Computed values

Within r2SCAN, MoVP2I2 (space group P-6m2, #187) (remark: doubtful) is found to have a net magnetic moment of 0.5 μB/atom.

Within revTPSS, CdMnSeTe (space group R3m) (remark: not the ground state) is found to have a net magnetic moment of 1.2 μB/atom.

manganese telluride (space group P63/mmc, #194) ((0001) biaxial strain, ε = +1%) was studied in PBEsol, where its net magnetic moment equals 0.0 μB/atom.

AgCrSeTe (space group R3m) (at 8 GPa) was studied in RPBE, where its net magnetic moment equals 0.8 μB/atom.

Experimentally, FePt (L1_0, P4/mmm) has a saturation moment per atom of 1.7 μB (approximate value, magnetometry). Within WC, iron platinum (space group Pm-3m, #221) (remark: not the ground state) is found to have a net magnetic moment of 1.7 μB/atom.

CoTa2 (space group Fm-3m) (on the lattice of CoCu2) was studied in PBEsol, where its net magnetic moment equals 0.0 μB/atom.

Within HSE06, HfZr2VO8 (space group Amm2, #38) is found to have a net magnetic moment of 0.1 μB/atom.

Within WC, CoNiCu2 (space group Imm2) (+3% uniaxial strain along [001]) is found to have a net magnetic moment of 0.5 μB/atom.

Within LDA, Fe5Co3B4 (space group Cm, #8) ((010) biaxial strain, ε = -1.6%) (remark: doubtful) is found to have a net magnetic moment of 0.8 μB/atom.

Within PBE+U, Eu2Fe2CoGe5 (space group Ibam) is found to have a net magnetic moment of 1.2 μB/atom.

NdIr3B2 (space group P6/mmm, #191) (under uniaxial strain of +1.2% in the [11-20] direction) was studied in PBEsol, where its net magnetic moment equals 0.6 μB/atom.

Within r2SCAN, TiZn2 (space group P63/mmc, #194) (in the TiMn2 lattice) (remark: doubtful) is found to have a net magnetic moment of 0.4 μB/atom.

murashkoite (iron monophosphide) (-1.5% (001) biaxial strain, out-of-plane dimension fixed) was studied in PBE, where its net magnetic moment equals 0.0 μB/atom.

WVS2Se2 (space group P3m1, #156) was studied in PBEsol, where its net magnetic moment equals 0.1 μB/atom.

Within r2SCAN, Ag4VF7 (space group Cm, #8) is found to have a net magnetic moment of 0.2 μB/atom.

When unstrained FeRh (CsCl-type, Pm-3m) is measured, the saturation moment per atom is 1.85 μB (polycrystal, 52.0 at.% Rh; high-temperature ferromagnetic phase, extrapolated to 0 K, magnetization). B2 iron rhodium ((001) biaxial strain, ε = -1.5%) was studied in r2SCAN, where its net magnetic moment equals 2.2 μB/atom.

ordered MnP0.5As0.5 (space group P-6m2, #187) was studied in LDA, where its net magnetic moment equals 1.1 μB/atom.

Experimentally, CrNiAs (P-62m) has a saturation moment per atom of 0.3713 μB (powder, 4.2 K, SQUID magnetometry). Within r2SCAN, CrNiAs (space group P-62m, #189) is found to have a net magnetic moment of 1.0 μB/atom.

Within HSEsol, perovskite gadolinium scandate ((001) biaxial strain, ε = +3%) is found to have a net magnetic moment of 1.4 μB/atom.

LiVF3 (space group P63/mmc, #194) was studied in HSE06 (remark: not the ground state), where its net magnetic moment equals 0.6 μB/atom.

Within PBE, TaNbCo4 (space group P-6m2) (-2.4% biaxial strain in the (0001) plane) is found to have a net magnetic moment of 0.0 μB/atom.

Within PBE, Cs2TlVF6 (space group Fm-3m, #225) is found to have a net magnetic moment of 0.2 μB/atom.

Within rev-vdW-DF2+U, Sr4Fe4O11 (space group Cmmm) (-3% uniaxial strain along [001]) is found to have a net magnetic moment of 0.9 μB/atom.

In experiments on BiMnO3 (monoclinic distorted perovskite, C2/c), the saturation moment per atom is 0.784 μB (magnetization). Within r2SCAN, orthorhombic bismuth manganite is found to have a net magnetic moment of 0.8 μB/atom.